Computed values

crystal & system & theory & theoretical energy gap [eV] & experiment \\
\hline
orthorhombic LaScO$_{3}$ & +1.6% (001) biaxial strain, out-of-plane dimension fixed & RS-DDH & 6.27 & unstrained LaScO3 (Pnma): band gap 6.0 eV (onset of optical conductivity) \\